Calculated properties

With r2SCAN meta-GGA, we obtain for La₇YSe₁₂ in C2 a volume of 34.6 Å3/atom.

Calculations on ZnCrF₆ in R3̄ (-2.4% uniaxial strain parallel to [0001]) with MACE-MPA-0 (machine-learned potential) (remark: without LO-TO splitting) yield a maximum zone-center phonon frequency (no LO-TO splitting) of 573 cm⁻¹.

Calculations on Ti₃Se₅S in P31m with rVV10 yield a volume of 22.0 Å3/atom.

When unstrained GeO2 (P42/mnm) is measured, the volume is 9.22 Å³/atom (diffraction). Calculations on α-cristobalite GeO₂ in P4₁2₁2 (+2.25% uniaxial strain parallel to [100]) with HISS yield a volume of 16.0 Å3/atom.

Calculations on Y₂CuGa in P4/mmm with MACE-MPA-0 (machine-learned potential) yield a G_Hill of 37.58 GPa, a Hill-averaged Young's modulus of 95.93 GPa, an elastic modulus C11 of 111.6 GPa, an elastic modulus C12 of 51.18 GPa, an elastic modulus C13 of 52.64 GPa and an elastic modulus C33 of 107.5 GPa.

With rVV10, we obtain for HfSnPtSeS5 in P1 a harmonic mean of the directional hole effective masses of 0.647 m_e, a G_Hill of 14.63 GPa, a Hill-averaged Young's modulus of 38.55 GPa, a highest Γ-point phonon frequency of the simulation cell of 322.3 cm⁻¹ and a Hill-averaged Poisson ratio of 0.317.

Calculations on Cs₂PdPt₂Se₄ in Fmmm with DFT (PBEsol) yield a volume of 28.6 Å3/atom.

With SevenNet-l3i5 (machine-learned potential), we obtain for MoPt₃Al₂ in P4/mmm a G_Hill of 43.41 GPa, a Hill-averaged Young's modulus of 120.5 GPa, an elastic modulus C11 of 248.6 GPa, an elastic modulus C12 of 174.8 GPa, an elastic modulus C13 of 147.1 GPa and an elastic modulus C33 of 201.7 GPa.

With DFT (PBEsol), we obtain for elpasolite Cs2NaLuBr6 in Fm-3m (remark: without LO-TO splitting) a maximum zone-center phonon frequency (no LO-TO splitting) of 181 cm⁻¹.

Calculations on Y₅Co₄Cu in P4/mmm with PET-OMat-S (machine-learned potential) yield a formation energy from the elements of -0.16 eV atom⁻¹.

With r2SCAN meta-GGA, we obtain for NaLuO2 in P63/mmc (at 4 GPa) a cell length a of 3.274 angstrom, a lattice parameter c of 10.97 angstrom, a mass density of 7.501 g/cm3, an average nearest-neighbor distance ⟨dNN⟩ of 2.280 angstrom, a shortest Lu–X distance (X in the first shell) of 2.219 angstrom and a longest Lu bond length in the first coordination shell of 2.219 angstrom.

Calculations on IrPt₂ in P3̄m1 with DFT (PBEsol) yield a formation energy from the elements of 0.05 eV atom⁻¹.